First-principles data

hexagonal Cr4SiN3 (space group #194) by GGA-PBEsol (remark: not the ground state; doubtful) -> mean atomic volume 9.5 A^3/atom
Sc2In2As3F3 (space group C2) by GGA-PBEsol -> mean atomic volume 21.5 A^3/atom
rhombohedral ZnO (zinc(II) oxide) (space group #160) by rigid-ion Morse (force field) -> mean atomic volume 11.6 A^3/atom [experiment: ZnO (P63mc): volume = 11.80 Å³/atom (diffraction)]
orthorhombic CaPb2Te2Se (space group #71) by GGA-PBEsol -> mean atomic volume 31.2 A^3/atom
orthorhombic Fe5Pt6Ni (space group #65) by PET-OMat-S (machine-learned potential) -> mean atomic volume 13.9 A^3/atom
tetragonal Rb2WBr2I4 (space group #139) by r²SCAN -> mean atomic volume 38.4 A^3/atom
tetragonal Ca3Ga2O6 (space group #139), -2% uniaxial strain along [100] by SCAN -> mean atomic volume 12.2 A^3/atom
In3Ga3PAs5 (space group R3) by r²SCAN -> mean atomic volume 25.1 A^3/atom
Sn3Ge2Si (space group P3m1), -0.75% biaxial strain in the (0001) plane by GGA-PBEsol -> mean atomic volume 27.8 A^3/atom
ScSbS (space group P4/nmm) by r²SCAN -> mean atomic volume 21.8 A^3/atom
orthorhombic Ti3Co2Cu2Al (space group #25) by PET-OMat-S (machine-learned potential) -> mean atomic volume 13.7 A^3/atom
orthorhombic Pb2HgSeTe2 (space group #44) by GGA-PBEsol -> mean atomic volume 29.5 A^3/atom
rhombohedral HfZrSnSe6 (space group #146) by r2SCAN+D3(BJ) -> mean atomic volume 25.9 A^3/atom
Pb2MgHgS4 (space group Pmm2) by SevenNet-0 (machine-learned potential) -> mean atomic volume 23.6 A^3/atom
cubic ScIr2In (space group #225) by PET-OMat-S (machine-learned potential) -> mean atomic volume 16.9 A^3/atom
tetragonal MnFe5In4 (space group #123) by PET-OMat-S (machine-learned potential) -> mean atomic volume 15.4 A^3/atom
tetragonal HfZrPt12In2 (space group #139) by HSE12s -> mean atomic volume 16.0 A^3/atom
tetragonal In4NPAs2 (space group #115) by BEEF-vdW -> mean atomic volume 25.3 A^3/atom
monoclinic NbTa4PtAl2 (space group #6) by PET-OMAD-S (machine-learned potential) -> mean atomic volume 16.6 A^3/atom
Ba2HfSTe2Se (space group Immm) by PET-MAD-S 1.6 (machine-learned potential) -> mean atomic volume 32.5 A^3/atom
alpha-magnesium pyrovanadate, -3% uniaxial strain along [010] by r²SCAN -> mean atomic volume 11.5 A^3/atom [experiment: unstrained Mg2V2O7 (P21/c): volume = 11.74 Å³/atom (diffraction)]
tetragonal Ni6SiGe (space group #123), +1% uniaxial strain along [100] by r²SCAN -> mean atomic volume 10.8 A^3/atom
trigonal SiBi4Te7 (space group #164), -1.5% biaxial strain in the (0001) plane by r2SCAN+rVV10 -> mean atomic volume 32.8 A^3/atom
hexagonal N (nitrogen) (space group #194) by HSE06+D3 (remark: doubtful: two programs disagree under rev-vdW-DF2) -> mean atomic volume 21.6 A^3/atom
tetragonal Mn4Se2STe (space group #121) by r²SCAN (remark: not the ground state) -> mean atomic volume 26.5 A^3/atom
rhombohedral CdZn6Se7 (space group #160) by r²SCAN -> mean atomic volume 23.5 A^3/atom
Pt2Pd8MgInGe2 (space group I4/mmm), +2.4% biaxial strain in the (001) plane by SevenNet-l3i5 (machine-learned potential) -> mean atomic volume 16.7 A^3/atom
rhombohedral Pb3MgSnSe5 (space group #166), R-3m order with 33% unlike pairs by r²SCAN -> mean atomic volume 27.3 A^3/atom
monoclinic La2Ir5PtCd (space group #8), at 10 GPa by r²SCAN -> mean atomic volume 18.4 A^3/atom
Ta2IrAl5 (space group C2/m), +1.2% uniaxial strain along [010] by HSE06 -> mean atomic volume 15.9 A^3/atom
hexagonal TaNbC2 (space group #187), at 5 GPa by MACE-MPA-0 (machine-learned potential) -> mean atomic volume 11.1 A^3/atom
orthorhombic MgCuHfO4 (space group #74) by GGA-PBEsol -> mean atomic volume 11.5 A^3/atom